First-principles data

## ZrSnSe4 (space group I-4)
DFT-PBEsol results
calculated Eg: 0.82 eV

## cubic perovskite PbTiO3
SCAN results
calculated Eg: 2.04 eV

## WMoS4, nanosheet, +0.75% biaxial strain in its plane
DFT-HSE06 results
calculated Eg: 2.11 eV

## zinc blende GaN (space group F-43m)
HSE03 results
calculated Eg: 2.57 eV
experiment: band gap 3.27 eV (sphalerite)

## BiNbC2 (space group P63mc), at 2 GPa
HSE06+D3(BJ)-ATM results
calculated Eg: 0.52 eV

## IrRhCu6 (space group P-6m2), at 4 GPa
DFT (LDA) results
calculated Eg: 0.00 eV

## In2B3N5 (space group Fmm2), at 1 GPa
vdW-DF-cx results
calculated Eg: 1.45 eV

## PtCuAl4 (space group P4/mmm)
WC results
calculated Eg: 0.00 eV

## KAuH2O2 (space group Pm)
DFT-r2SCAN results
calculated Eg: 0.17 eV

## rhombohedral KNbO3 (space group R3m), -0.8% biaxial strain in the (0001) plane
WC results
calculated Eg: 2.35 eV

## Cs2AgInCl6 double perovskite (space group Fm-3m)
DFT-HSE06 results
calculated Eg: 2.42 eV

## BiSbTe3 (space group P2/m)
DFT-HSE06 results
calculated Eg: 0.34 eV

## Sn4SSe3 (space group Pm)
HSE06@PBE results
calculated Eg: 1.03 eV
experiment: Sn4SSe3 (alloy, Pnma): band gap 0.94 eV (300 K)

## Sc3Al2N5 (space group R-3m), +1.5% shear strain between [1-100] and [0001]
DFT-PBEsol results
calculated Eg: 0.34 eV

## Li2MnO2F (space group Cc), +2% biaxial strain in the (001) plane
HSEsol results
calculated Eg: 1.93 eV

## LiInO2 (space group I41/amd), +2.4% biaxial strain in the (001) plane, other dimensions held
HSE06@PBE results
calculated Eg: 3.23 eV
experiment: unstrained LiInO2 (tetragonal, I41/amd): band gap 4.0 eV (powder, UV-vis diffuse reflectance)

## Sr3HfZr2O9 (space group P4/mmm), on the lattice of Sr3HfTi2O9
DFT-PBEsol results
calculated Eg: 3.53 eV

## Y2MgSe4 spinel
DFT-HSE06 results
calculated Eg: 2.21 eV

## PtS2, sheet
HSEsol results
calculated Eg: 2.61 eV

## In2Al2PAs3 (space group Cm), -2.4% uniaxial strain along [010]
HSE06@PBE results
calculated Eg: 1.48 eV

## Sc3AlN4 (space group Pmmm), +1.5% biaxial strain in the (100) plane
DFT-r2SCAN results
calculated Eg: 0.70 eV

## TaS2, sheet
optB88-vdW results
calculated Eg: 0.00 eV

## MoSSe, nanosheet
PBE0@PBE results
calculated Eg: 2.71 eV

## RbLi4La (space group P6/mmm), -1% uniaxial strain along [0001]
r²SCAN+rVV10 results
calculated Eg: 0.00 eV